Calculated properties

## monoclinic Hf2 Ni1 S4 (space group Cm)
r²SCAN+rVV10 results
volume: 18.7 Å³ per atom

## hexagonal C2 Hf4 P1 Si1 (space group P-6m2)
AM05 results
volume: 14.9 Å³ per atom

## orthorhombic Cl4 S1 Se3 Y4 (space group Fmm2)
DFT-LDA results
volume: 26.4 Å³ per atom

## tetragonal Cu2 Ru1 Sc3 (space group P4/mmm)
WC results
volume: 16.3 Å³ per atom

## trigonal C1 F2 N2 Sr2 (space group P-3m1), +1% [1-100] uniaxial strain
HSE results
volume: 17.0 Å³ per atom

## trigonal As2 Be2 Ca1 (space group P-3m1)
DFT-LDA results
volume: 16.8 Å³ per atom

## rhombohedral Al2 N5 Sc2 Y1 (space group R3m), +1.5% (0001) biaxial strain
HSE results
volume: 10.9 Å³ per atom

## monoclinic magnesium metavanadate (MgV2O6) (space group C2/m), -1.6% (010) biaxial strain
GGA-PBEsol results
volume: 12.8 Å³ per atom
lab value: unstrained MgV2O6 (C2/m): volume 11.28 Å³/atom (diffraction)

## TiAlSi (space group Cmcm)
HSE12 results
volume: 14.7 Å³ per atom

## monoclinic Au3 Rh1 Ta2 (space group Pm)
GGA-PBEsol results
volume: 16.3 Å³ per atom

## tetragonal As2 Mn2 Zr1 (space group I4/mmm)
MACE-MPA-0 (machine-learned potential) results
remark: doubtful: it relaxed to a cell whose proportions differ from the given one's by over 8%
volume: 15.8 Å³ per atom

## tetragonal Ba1 Cu1 La2 (space group P4mm)
optPBE-vdW results
volume: 34.7 Å³ per atom

## cubic Al2 Ir1 Pt1 (space group Fm-3m)
GGA-PBEsol results
volume: 13.9 Å³ per atom

## Pb4CdSTe4 (space group R-3m), +0.8% biaxial strain in the (0001) plane
DFT-LDA results
volume: 30.2 Å³ per atom

## tetragonal Ag1 Pd1 Sn4 (space group P4/mmm)
MACE-MPA-0 (machine-learned potential) results
volume: 25.1 Å³ per atom

## cubic Cu1 Sb1 (space group Fm-3m)
GGA-PBEsol results
volume: 19.0 Å³ per atom